- CsMgBr3 (space group P63/mmc), on the lattice of CsMgI3: HSE06 computed energy band gap 4.8 eV
- cubic TiIr7 (space group No. 225), biaxial ε∥ = -2%, (001) plane: HISS+SOC computed energy band gap 0.0 eV
- BaZrV2O8 (space group P-3m1): HSE06 computed energy band gap 4.6 eV
- Mo3S4Se2 (space group P3m1), on the lattice of Zr3S4Se2: rVV10 computed energy band gap 0.0 eV
- CrB (space group Cmcm), +2.4% shear strain between [100] and [010]: HSE06 computed energy band gap 0.0 eV [observed: unstrained CrB (orthorhombic, Bf type, Cmcm): band gap = 0 eV (metallic, no gap)]
- orthorhombic Ba2Mn2FeCoP4 (space group No. 21): r²SCAN computed energy band gap 0.0 eV
- orthorhombic SrCu3S2O2 (space group No. 38): WC (remark: doubtful: it relaxed to a cell whose proportions differ from the given one's by over 8%) computed energy band gap 0.0 eV
- B1 InN, under uniaxial strain of +0.5% in the [111] direction: HSE06 computed energy band gap 1.0 eV [observed: unstrained InN (P63mc): band gap = 0.7 eV (photoluminescence)]